- Ga2NAs [R3m]: PBE+D3(BJ) density of states within about 0.2 eV of the Fermi level 0.139 states/eV per atom
- tetragonal ordered Cd₀.₅Zn₀.₅Se [P4̄m2]: GGA-PBEsol shear modulus (Hill average) 20.75 GPa, Young's modulus (Hill average) 55.61 GPa, elastic constant C11 90.67 GPa, elastic constant C12 31.93 GPa, elastic constant C13 49.97 GPa
- FeCo3Ni3Ge [P4mm]: GGA-PBE magnetic moment 0.97 μB per atom
- tetragonal Hf₄NbN₅ [I4/mmm]: PET-OMat-S (machine-learned potential) elastic constant C44 89.57 GPa, Poisson's ratio (Hill average) 0.289, longitudinal speed of sound in a polycrystal 5.858 km/s, transverse speed of sound in a polycrystal 3.192 km/s, elastic Debye temperature 469.0 K
- LaTaO4 [P4/mmm], on the lattice of LuTaO4: GGA-PBE electron effective mass 0.78 electron masses
- Pb3HgMgTe5 [R3m], +2.4% uniaxial strain along [0001]: TPSS volume 32.2 Å³ per atom
- Ge3Si3N8 [Cc], +2.4% biaxial strain in the (001) plane, other dimensions held: HSE06@PBE theoretical smallest direct gap 4.140 eV
- monoclinic Cu₂BiSbS₄ [P2₁/m]: PET-OMat-S+D3(BJ) (machine-learned potential) bulk modulus 62 GPa
- proustite (silver thioarsenite), +1.5% uniaxial strain along [0001]: SevenNet-l3i5 (machine-learned potential) (remark: doubtful: it relaxed to a cell whose proportions differ from the given one's by over 8%) energy relative to the unstrained cell 0.075 meV/atom, uniaxial stress, positive in tension 0.077 GPa
- HgHfNSb [P3m1]: GGA-PBE (remark: doubtful) volume 25.5 Å³ per atom
- monoclinic MgZn₅O₆ [Cm]: PBE+D3 (remark: doubtful: it includes the strain energy of another functional's geometry) formation energy -1.73 eV per atom
- tetragonal TiHfCN [P4/mmm], -2.4% biaxial strain in the (100) plane: r²SCAN density of states within about 0.2 eV of the Fermi level 0.279 states/eV per atom, mean Fermi velocity 7.011 10⁵ m/s, energy relative to the unstrained cell 25.97 meV/atom, mean in-plane stress, positive in tension -16.20 GPa
- trigonal GaPNSb [P3m1]: DFT-LDA density of states within about 0.2 eV of the Fermi level 0.263 states/eV per atom, mean Fermi velocity 11.69 10⁵ m/s
- trigonal CdBeSSe [P3m1]: RPBE (remark: doubtful) lowest optical phonon at the zone centre (negative if imaginary) 74.57 cm⁻¹
- rhombohedral CaSm [R3̄m]: GGA-PBEsol magnetic moment 3.32 μB per atom
- tetragonal niobium arsenide [I4₁md], on the lattice of NbP: r²SCAN elastic constant C44 69.14 GPa, Poisson's ratio (Hill average) 0.331, longitudinal speed of sound in a polycrystal 6.638 km/s, transverse speed of sound in a polycrystal 3.334 km/s, elastic Debye temperature 442.1 K; vs expt.: unstrained NbAs (Weyl semimetal phase, I41md): Debye temperature = 450 K (single crystal, calorimetric, thermal relaxation calorimetry)
- orthorhombic IrPdNiSi₆ [Imm2]: r2SCAN+rVV10 density of states within about 0.2 eV of the Fermi level 0.162 states/eV per atom
- BiSbSe₃, 2D form, +1.2% biaxial strain in its plane: GGA-PBE energy relative to the unstrained cell 1.922 meV/atom, mean in-plane stress, positive in tension 0.965 N/m
- orthorhombic CdGeO₂ [Pnma]: DFT-LDA theoretical band gap 1.55 eV
- LiAl3 [P63/mmc]: GGA-PBE (remark: doubtful) density of states within about 0.2 eV of the Fermi level 0.353 states/eV per atom
- SiGe [Cm], +0.8% biaxial strain in the (001) plane: GGA-PBE longest distance from Si to its first shell of neighbours 2.468 Å, strain normal to the (001) plane -0.289 %
- tetragonal Pb₂HfSnO₆ [P4/mmm]: PET-OMAD-S (machine-learned potential) volume 13.7 Å³ per atom
- wurtzite beryllium oxide [P6₃mc]: HSE theoretical smallest direct gap 9.506 eV; vs expt.: band gap = 10.6 eV
- HfTiN [Cmmm], -1% uniaxial strain along [010]: DFT-LDA density of states within about 0.2 eV of the Fermi level 0.464 states/eV per atom